DFT results

formula & symmetry & case & functional & remark & result & expt. \\
\hline
monoclinic H$_{2}$HgSiO$_{4}$ & Pm & - & HSE06 & - & calculated band gap 2.39 eV & - \\
spinel trisilicon tetranitride & - & (001) in-plane biaxial strain of +1.5% & r²SCAN & doubtful & hole mass (harmonic mean over directions) 0.764 m_e & - \\
rhombohedral Fe$_{4}$Pt & R$\bar{3}$m & - & MACE-MPA-0 (machine-learned potential) & - & formation energy -0.06 eV per atom & - \\
MnFe4Pt2Ni3 & P4mm & - & PET-OMat-S (machine-learned potential) & - & elastic constant C44 116.0 GPa; Poisson's ratio (Hill average) 0.293; longitudinal speed of sound in a polycrystal 5.142 km/s; transverse speed of sound in a polycrystal 2.783 km/s; elastic Debye temperature 399.8 K & - \\
cubic InSn & Pm$\bar{3}$m & - & MACE-MPA-0 (machine-learned potential) & - & elastic constant C11 38.92 GPa; elastic constant C12 42.20 GPa; elastic constant C44 11.04 GPa & - \\
tetragonal BaAg$_{2}$Se$_{2}$ & I4/mmm & - & PET-OMat-S (machine-learned potential) & - & elastic constant C44 12.33 GPa; Poisson's ratio (Hill average) 0.336; longitudinal speed of sound in a polycrystal 3.261 km/s; transverse speed of sound in a polycrystal 1.622 km/s; elastic Debye temperature 183.8 K & - \\
rhombohedral PbZnSnS$_{4}$ & R3m & - & LDA & - & formation energy -0.49 eV per atom & - \\
tetragonal LaNbS$_{4}$ & I$\bar{4}$m2 & at 3 GPa & MACE-MPA-0 (machine-learned potential) & - & volume 27.3 Å³ per atom & - \\
CaMnO3 & Pnma & - & PBE+U & - & formation energy -2.51 eV per atom & formation enthalpy -1238 kJ/mol (powder) \\
tetragonal YSc$_{2}$AlN$_{4}$ & I4/mmm & - & mBJ & - & hole mass (harmonic mean over directions) 0.452 m_e & - \\
NaMn3Ru4O12 & Im-3 & - & PBE+U & - & net magnetic moment 0.30 μB per atom & - \\
trigonal SnPt$_{2}$S$_{6}$ & P$\bar{3}$1m & - & GLLB-SC & - & calculated smallest direct gap 1.446 eV & - \\
tetragonal CoFe$_{3}$ & P4/mmm & (001) in-plane biaxial strain of -1.5% & PBEsol & - & calculated band gap 0.00 eV & - \\
Cd2I3Cl & R-3m & +0.8% biaxial strain in the (0001) plane & PBEsol+D3(BJ) & doubtful & hole mass (harmonic mean over directions) 0.653 m_e & - \\
trigonal CoAgNi & P3m1 & - & rSCAN & doubtful & density of states within about 0.4 eV of the Fermi level 0.919 states/eV per atom; largest spin moment on one atom 2.025 μB & - \\
hexagonal LaMn$_{2}$Li$_{3}$ & P6/mmm & - & PET-OMat-S (machine-learned potential) & - & volume 20.0 Å³ per atom & - \\